Calculated properties

1. tetragonal BaIrRhB2 (space group I-4m2, No. 119): PBEsol (remark: without LO-TO splitting) highest Γ-point phonon frequency 574 cm-1
2. hexagonal Ti5CN4 (space group P-6m2, No. 187): PBEsol (remark: without LO-TO splitting) highest Γ-point phonon frequency 651 cm-1
3. LaAuZnSb2 (space group P3m1): PET-MAD-S 1.6 (machine-learned potential) (remark: without LO-TO splitting) highest Γ-point phonon frequency 162 cm-1
4. tetragonal perovskite KNbO3, -4.5% strain applied along the [001] axis: LDA (remark: without LO-TO splitting) highest Γ-point phonon frequency 638 cm-1; vs measured: unstrained KNbO3 (orthorhombic perovskite, Amm2): highest zone-centre phonon = 600 cm⁻¹ (ceramic, 300 K, Raman)
5. tetragonal RhGa2 (space group I4/mcm, No. 140): r2SCAN (remark: doubtful; without LO-TO splitting) highest Γ-point phonon frequency 254 cm-1
6. orthorhombic CaLaPdZn2 (space group Imm2, No. 44): HSEsol (remark: without LO-TO splitting) highest Γ-point phonon frequency 234 cm-1
7. rhombohedral InTaF6 (space group R-3m, No. 166): PBEsol (remark: without LO-TO splitting) highest Γ-point phonon frequency 672 cm-1
8. triclinic GaClBr2 (space group P1, No. 1), same cell size and shape as InClBr2: PET-MAD-S 1.6+D3(BJ) (machine-learned potential) (remark: without LO-TO splitting) highest Γ-point phonon frequency 266 cm-1
9. tetragonal Cu2CdGeTe4 (space group I-42m, No. 121), under uniaxial strain of +1.6% in the [001] direction, other dimensions fixed: PET-OMat-S+D3(BJ) (machine-learned potential) (remark: without LO-TO splitting) highest Γ-point phonon frequency 222 cm-1
10. tetragonal AcCuOTe (space group P4/nmm, No. 129): SevenNet-0 (machine-learned potential) (remark: without LO-TO splitting) highest Γ-point phonon frequency 391 cm-1
11. γ-TiAl (space group P4/mmm, No. 123), under +2.4% shear between [001] and [110]: EAM (force field) (remark: without LO-TO splitting) highest Γ-point phonon frequency 416 cm-1
12. tetragonal Sc3Pd2Ni (space group P4/mmm, No. 123), -2% strain applied along the [110] axis: PBEsol (remark: without LO-TO splitting) highest Γ-point phonon frequency 246 cm-1